Calculated properties

compound	symmetry	system	measured	functional	remark	result
Ge2 Pt5	C2/c	(110) facet, 9.9 Å thick	-	PET-MAD-S 1.6 (machine-learned potential)	doubtful	surface energy 1.70 J m⁻²
Rh1 Ti7	Immm	-	-	BEEF-vdW	-	density of electronic states g(E) within roughly 0.2 eV on either side of the Fermi level 1.409 states/eV per atom
Au1 Pt1 Ti1	P4/nmm	(101) facet, 9.3 Å thick	-	AM05	-	calculated E_gap 0.00 eV
Cl3 K1 Mn1	P-1	neutral V_Mn, 30 atoms per supercell	-	r²SCAN+rVV10	-	calculated largest gap near EF 1.456 eV; calculated energy gap between occupied and unoccupied states 0.619 eV
Au1 Pd8 Sn2	Immm	(001) facet, 6.0 Å thick	-	DFT (PBEsol)	-	surface energy 1.65 J m⁻²
C1 Mg1 N2	P63/mmc	-	-	hybrid DFT (HSE06)	-	calculated E_gap 5.04 eV
Mo2CrRuN4	P-3m1	(10-10) surface, 9.7 Å film	-	HISS	doubtful: it includes the strain energy of another functional's geometry	surface energy 0.99 J m⁻²
Ag2 Sr1 Te2	C2/c	(001) facet, 6.8 Å thick	-	hybrid DFT (HSE06)	-	electron affinity 3.34 eV
Mo3 Ti1	Immm	-	-	DFT (r2SCAN)	-	elastic Debye temperature θD 415.6 K
Ni5GaSe2	-	neutral Se vacancy in a sheet, 32-atom cell	-	r²SCAN+rVV10	doubtful	WF 5.09 eV
Ag2 Cu2 Pt3	P-1	-	-	DFT (PBEsol)	-	cell volume per atom 14.5 Å³ per atom
Cl2 Mn2 S1	C2/m	Fe_Mn, substituted fraction x = 1/12	-	DFT (LDA)	-	net spin magnetisation per cell 1 Bohr magnetons; largest atomic spin magnetic moment 4.391 Bohr magnetons
Ba1 Ga1 Sb3 Sn1	P21/m	(010) facet, 6.7 Å thick	-	DFT (r2SCAN)	-	WF 4.12 eV
H6 K3 Sc1	C2/m	-	-	DFT (r2SCAN)	-	formation energy from the elements -0.37 eV per atom
Fe2PtNi5	Pbam	-	-	DFT (PBEsol)	-	cell volume per atom 11.3 Å³ per atom
CoRuAg3Cu3	P2/m	-	-	MACE-MPA-0 (machine-learned potential)	-	polycrystalline shear wave velocity 2.161 km s⁻¹; elastic Debye temperature θD 296.2 K
Ir1 Rh1 W2	I4/mmm	-	-	PET-OMat-S (machine-learned potential)	-	lowest optical-branch frequency at the BZ center (negative for an imaginary mode) 125.0 cm-1
Ag2GaBS4	C2	-	-	DFT (PBEsol)	doubtful: it relaxed to a cell whose proportions differ from the given one's by over 8%	directionally averaged hole effective mass (harmonic mean) 0.763 m₀
Hg4 Mg1 S4 Se1	Imm2	-	-	optPBE-vdW	-	cell volume per atom 27.2 Å³ per atom
K2TeBr4	I4/mmm	-	-	DFT (r2SCAN)	-	cell volume per atom 36.1 Å³ per atom
Al1 As3 In4 P2	Cm	Hg_In (site 2 of 4), substituted fraction x = 1/12	-	HSEsol	doubtful: a missing or small moment may come from starting with too little spin, or none	net spin magnetisation per cell 0.000 Bohr magnetons; largest atomic spin magnetic moment 0.000 Bohr magnetons
Cr1 Ir2	P-62m	neutral Ir_Cr (site 2 of 2), 27-atom host supercell, Cr-rich regime	-	DFT (r2SCAN)	-	formation enthalpy 0.47 eV
CdZn5Se4TeS	P3	-	-	DFT (PBEsol)	-	formation energy from the elements -0.61 eV per atom
Al3 Co3 Cu2 Ta1	Amm2	-	-	MACE-MPA-0 (machine-learned potential)	doubtful: the cell and its end members may not have kept one structure	mixing energy relative to CuCoAl and TaCoAl in the P-62m structure -14.79 meV atom⁻¹
Ba4 Br2 Pd1 Pt1	P2/m	neutral Pd_Br (site 2 of 2), 32 atoms per supercell	-	DFT (r2SCAN)	-	density of electronic states g(E) within roughly 0.4 eV on either side of the Fermi level 0.501 states/eV per atom
K2N2F	C2/m	-	-	PET-MAD-S 1.6 (machine-learned potential)	-	bulk modulus 26 GPa
Co1 Mg2 Ru1 Sb2	C2/c	Al_Co, substituted fraction x = 1/4	-	PET-OMat-S (machine-learned potential)	-	energy of substitution 0.50 eV
Cu1 Hf1 In1 Se4	Imma	neutral V_Se (next to 1 Cu, 1 Hf and 2 In), 28 atoms per supercell, pure elements as reference	-	DFT (r2SCAN)	-	formation enthalpy 2.82 eV
Bi1 Cu2 Sc2	P4/mbm	-	-	DFT (r2SCAN)	-	density of electronic states g(E) within roughly 0.4 eV on either side of the Fermi level 0.504 states/eV per atom
Al2 Ru1	Fddd	-	band gap = 0.3 eV (polycrystal, 95% dense, Arrhenius fit of resistivity above 500 K)	hybrid DFT (HSE06)	-	calculated largest gap near EF 0.591 eV; calculated energy gap between occupied and unoccupied states 0.591 eV
Ag1 Br6 Cs2 Lu1	Fm-3m	neutral O_i, 30 atoms per supercell	-	hybrid DFT (HSE06)	-	calculated largest gap near EF 4.059 eV; calculated energy gap between occupied and unoccupied states 4.059 eV
Tl2Pt2O7	Fd-3m	In substituting for Tl, 1 in 8	-	r²SCAN+rVV10	-	energy of substitution -2.41 eV